Computed values

Sn2SeTe in R-3m
functional: r2SCAN meta-GGA
remark: without LO-TO splitting
top optical phonon: 128 cm-1

rhombohedral Al4As3Sb in R3m
functional: mBJ
hole mass (harmonic mean over directions): 0.313 m_e

zincblende gallium nitride in F-43m
functional: LAK
volume: 12 Å³/atom
observed: GaN (P63mc): volume 11.52 Å³/atom (diffraction)

Cd2Zn2S3Se in P3m1
functional: Stillinger-Weber (force field)
bulk modulus: 71 GPa

cubic CaRh2O4 in Fd-3m, under uniaxial strain of +4.5% in the [111] direction
functional: SevenNet-l3i5 (machine-learned potential)
volume: 13 Å³/atom
observed: unstrained CaRh2O4 (Pnma): volume 10.48 Å³/atom (diffraction)

tetragonal Fe2CoPd in P4/mmm, +3% [100]/[001] shear strain
functional: WC
net moment: 1.8 μB/atom

orthorhombic InAl3As4 in Amm2, with the lattice vectors of GaAl3As4
functional: HSE03
computed smallest direct gap: 1.748 eV

orthorhombic InGaP2 in Pmn2_1, biaxial ε∥ = -0.75%, (001) plane
functional: DFT (PBE)
energy relative to the unstrained cell: 0.885 meV/atom
mean in-plane stress, positive in tension: -0.809 GPa

ScBiSe2Te, atomically thin sheet
functional: DFT (PBE)
remark: doubtful
ionization energy: 5.2 eV

Au2PdInSn4 in P2/m
functional: PET-OMat-S (machine-learned potential)
energy of formation: -0.2 eV/atom

rhombohedral Ga3AlAs2Sb2 in R3m, biaxial ε∥ = +0.75%, (0001) plane
functional: DFT (PBE)
lattice constant a: 4.277 Å
lattice constant c: 41.30 Å
density: 4.794 g/cm³
mean distance to the nearest neighbour: 2.560 Å
shortest distance from Sb to its first shell of neighbours: 2.647 Å
longest distance from Sb to its first shell of neighbours: 2.696 Å

orthorhombic ThPd in Pnma, biaxial ε∥ = +0.5%, (001) plane
functional: SevenNet-0 (machine-learned potential)
energy relative to the unstrained cell: 0.210 meV/atom
mean in-plane stress, positive in tension: 0.275 GPa

CdHgSSe in P3m1
functional: DFT (PBEsol)
lowest optical phonon at the zone centre (negative if imaginary): 26.97 cm⁻¹

Sn4C3Ge in P-43m
functional: DFT-LDA
remark: without LO-TO splitting
top optical phonon: 534 cm-1

tetragonal TiSnS4 in I-4
functional: DFT (PBEsol)
energy of formation: -0.7 eV/atom

trigonal SnSi5 in P3m1, biaxial ε∥ = +2.4%, (0001) plane
functional: PET-OMAD-S (machine-learned potential)
volume: 23 Å³/atom

2H-NbSe2 in P63/mmc, +1% biaxial strain in the (0001) plane
functional: DFT (PBEsol)
computed band gap: 0.0 eV
observed: unstrained NbSe2 (P63/mmc): band gap 0 eV (a metal, no gap)

monoclinic CaZn5O6 in Cm
functional: MACE-MPA-0 (machine-learned potential)
shear modulus (Hill average): 28.83 GPa
Young's modulus (Hill average): 79.66 GPa

pyrargyrite silver thioantimonite in R3c, -2.4% biaxial (0001) strain at constant perpendicular cell length
functional: HSE06@PBE
computed band gap: 0.9 eV
observed: unstrained Ag3SbS3 (R3c): band gap 1.77 eV (single crystal, thermal gap from intrinsic conductivity, conductivity vs temperature)

SnSiO4 in Cmmm
functional: HSE06 hybrid DFT
computed smallest direct gap: 4.012 eV

hexagonal molybdenum mononitride (MoN) in P6_3mc, input structure: wurtzite (B4)
functional: r2SCAN meta-GGA
computed band gap: 0.0 eV
observed: MoN (phase not stated): band gap 0 eV (a metal, no gap)

rhombohedral TaSi7C8 in R3m
functional: DFT (PBE)
energy of formation: -0.2 eV/atom

rhombohedral InFeO3 in R32, under uniaxial strain of -1.5% in the [0001] direction
functional: DFT (PBE)
largest spin moment on one atom: 3.812 μB
energy relative to the unstrained cell: 1.449 meV/atom
uniaxial stress, positive in tension: -2.424 GPa

cubic In3GaSb4 in P-43m
functional: DFT (PBEsol)
bulk modulus: 45 GPa